Volume: calculated and measured

C3H6NO5PZn (P21/c): calculated: r2SCAN+rVV10 9.67 Å³/atom | measured: 9.87 Å³/atom (293 K, diffraction)
RbCO2N5 (Cc): calculated: r²SCAN 15.15 Å³/atom; GGA-PBEsol 15.19 Å³/atom; HSE 15.94 Å³/atom | measured: 14.79 Å³/atom (100 K, diffraction)
TiRhAs (Pnma): calculated: r²SCAN 14.94 Å³/atom; GGA-PBE 15.2 Å³/atom; LDA 14.32 Å³/atom | measured: 14.88 Å³/atom (diffraction)
LaVI5O16 (P21/c): calculated: GGA-PBEsol 14.98 Å³/atom; GGA-PBE 16.21 Å³/atom; HSE 15.72 Å³/atom | measured: 15.52 Å³/atom (293 K, diffraction)
C6H4O2NI (P21): calculated: r2SCAN+rVV10 12.32 Å³/atom | measured: 12.93 Å³/atom (213 K, diffraction)
Cu(C5H3O2N2)(N3) (C2/c): calculated: r2SCAN+rVV10 10.94 Å³/atom | measured: 11.64 Å³/atom (293 K, diffraction)
BaCo10As6 (Pnma): calculated: r²SCAN 14.67 Å³/atom | measured: 14.82 Å³/atom (diffraction)
NbSe2Br2 (P-1): calculated: r2SCAN+D3(BJ) 26.08 Å³/atom; GGA-PBE 30.96 Å³/atom; rVV10 26.61 Å³/atom | measured: 26.08 Å³/atom (diffraction); 26.08 Å³/atom (293 K, diffraction)